Simulation summary

formula & space group & system & experiment & method & average volume per atom [A^3/atom] \\
\hline
scandium tantalum hydride (ScTaH$_2$) & Pmmm, #47 & - & - & PBE & 11.5 \\
stannite Cu2CdSnS4 & I-42m & - & - & CHGNet 0.3.0 (machine-learned potential) & 21.7 \\
niobium tungsten molybdenum silicide (NbWMoSi$_6$) & Fmm2, #42 & - & - & PBEsol & 13.7 \\
zirconium titanium silicide (ZrTiSi$_4$) & F222, #22 & -0.8% biaxial strain in the (010) plane & - & PBE & 15.3 \\
zinc-blende GaP & F-43m, #216 & - & volume = 20.24 Å³/atom (diffraction) & LDA & 19.7 \\
Na14MnCoO9 & P3 & - & - & PBE+U & 14.6 \\
Pd5IrGeSi2 & Amm2 & - & - & BLYP & 16.1 \\
strontium nickel germanide (SrNiGe) & Pnma, #62 & - & volume = 22.71 Å³/atom (293 K, diffraction) & PBE & 22.9 \\
intermetallic AuPdIn & F-43m, #216 & - & - & PET-OMAD-S (machine-learned potential) & 20.3 \\
pretulite (ScPO$_4$) & - & -0.75% uniaxial strain along [110] & unstrained ScPO4 (I41/amd): volume = 10.50 Å³/atom (diffraction) & PET-OMat-S (machine-learned potential) & 10.8 \\
aluminum phosphide (AlP) & P-6m2, #187 & - & - & GFN1-xTB (tight binding) & 18.2 \\
cadmium zinc oxide (CdZnO$_2$) & Pmc2$_1$, #26 & +0.75% biaxial strain in the (010) plane & - & PET-OMat-S (machine-learned potential) & 14.6 \\